monoclinic K2ZrGe2O7 (space group C2/c) was studied in DFT-r2SCAN, where its density equals 4.08 g/cm³, its energy above competing phases equals -43 meV/atom and its cohesive energy equals 5.35 eV/atom.
monoclinic nickel diphosphide was studied in DFT-HSE06, where its computed band gap equals 1.07 eV. When it is measured, the optical gap is 0.73 eV (300 K, direct).
tetragonal AgCuZnSnTe4 (space group I-4) was studied in HSE06 with spin-orbit coupling where it matters, at 300 K, where its density-of-states mass of the holes in HSE06 equals 0.37 mₑ.
tetragonal Cu2ZnGeTe4(112) surface (space group I-42m) was studied in DFT-r2SCAN, where its surface energy equals 0.39 J/m².
Within DFT-r2SCAN, Pu6TaO12 (space group R-3) is found to have an elongation of the equilibrium shape of 1, a flatness of the equilibrium shape of 1.06, a share of the equilibrium shape on its main form of face of 68 %, a mean surface energy of the equilibrium shape of 0.853 J/m², a formation energy of a 5 nm particle of -3.370 eV per atom and a sphericity of the equilibrium shape of 0.86.
Within DFT-HSE06, tetragonal K4SiSe4 (space group P4_2/nmc) is found to have a computed band gap of 3.25 eV.
Within the study of a defect (r²SCAN+rVV10, against HSE06's band edges), interstitial N in As2Te2S (space group R-3m) is found to have a defect's formation energy in mid-gap, under the growth that favours it of 2.78 eV and an interstitial's formation energy in mid-gap, from its element of 1.75 eV.
Within DFT-r2SCAN, hexagonal HfCuGe(21-31) surface (space group P-62m) is found to have a surface energy of 1.58 J/m².
Within r²SCAN+rVV10, Ho4OsTe (space group P21/m) is found to have a density of 10.53 g/cm³, an energy above competing phases of 52 meV/atom and a states at Fermi level of 0.80 per eV per atom.
Within DFT-r2SCAN, orthorhombic Mo2Ni6P3(150) surface (space group Pmmn) (no spin) is found to have a surface energy of 2.03 J/m².
Within r²SCAN+rVV10, layered LiCrO2 (space group R-3m) is found to have a magnetic moment of 0.00 μB per atom.
Within r²SCAN+rVV10, hexagonal Y3GeN2(10-11) surface (space group P6_3/mmc) is found to have a surface energy of 1.55 J/m².
monoclinic Ag2ZnSiSe4 (space group Pc) was studied in r²SCAN+rVV10, where its shear modulus equals 16 GPa and its Young's modulus equals 45 GPa.
orthorhombic MgBeO2(100) surface (space group Pna2_1) was studied in DFT-r2SCAN, where its surface energy equals 1.28 J/m².
Within r²SCAN+rVV10, orthorhombic ZnBe2S3 (space group Fdd2) is found to have a computed band gap of 3.47 eV.
rhombohedral ZnSn(BO3)2 (space group R-3) was studied in r²SCAN+rVV10, where its computed band gap equals 3.94 eV.
Within DFT-r2SCAN, monoclinic ScNi3Si2 (space group C2/m) (remark: the magnetic order is undecided) is found to have a magnetic moment of 0.04 μB per atom.
Within DFT-r2SCAN, a nitrogen interstitial defect (N_i) in tetragonal Fe2Pt (space group I4_1/amd) is found to have a binding energy of one added N atom of -0.06 eV, a volume that one added N atom takes up of 5.7 Å³ and a change of the cell's net moment with one N atom added of 0.94 μB.
monoclinic Gd2CoSi2 (space group C2/m) was studied in DFT-r2SCAN, where its volume equals 19.3 Å³ per atom. Measurements on it find a volume of 19.35 Å³/atom (diffraction).
monoclinic SnSe3 (space group P2_1/m) was studied in r²SCAN+rVV10, where its barrier to sliding equals 29.04 meV/Å² and its barrier to sliding, at the harder gap if there are two equals 29.04 meV/Å².
Within the study of a defect (r²SCAN, along one configuration coordinate), tungsten substituting for silver (W_Ag) in chalcopyrite AIS is found to have a width of the defect's emission band at half its height, at 300 K of 0.21 eV and a defect's Huang-Rhys factor of 5.3.
tetragonal Y4Pb2C(001) surface (space group I4/mmm) was studied in DFT-r2SCAN, where its ionization energy equals 3.41 eV.
Within DFT-r2SCAN, Ni3CdN (space group Pm-3m) is found to have a magnetic moment of 0.00 μB per atom.
A bismuth antisite on the tellurium site (Bi_Te) in sulphotsumoite (Bi3Te2S) was studied in a hydrogen-like model (on r²SCAN+rVV10's band mass) (remark: a hydrogen-like estimate), where its defect's acceptor level by HSE06, above the valence-band top equals 0.00 eV and its defect's deepest level by HSE06, from the nearer band edge equals 0.00 eV.